{"compound": "LiFeMoO4Cl", "space_group": "P21/m", "method": "r2SCAN+U", "mean atomic volume [Å³ per atom]": 15.4, "experimental value": "volume 15.05 Å³/atom (diffraction)"}
{"compound": "CuAg2SbO4", "space_group": "P1", "method": "hybrid DFT (HSE06)", "mean atomic volume [Å³ per atom]": 15.3}
{"compound": "Zn2BaO3", "space_group": "Immm", "method": "r2SCAN+rVV10", "mean atomic volume [Å³ per atom]": 13.1}
{"compound": "Dy3GaO6", "space_group": "Cmc21", "method": "hybrid DFT (HSE06)", "mean atomic volume [Å³ per atom]": 13.2, "experimental value": "volume 13.43 Å³/atom (diffraction)"}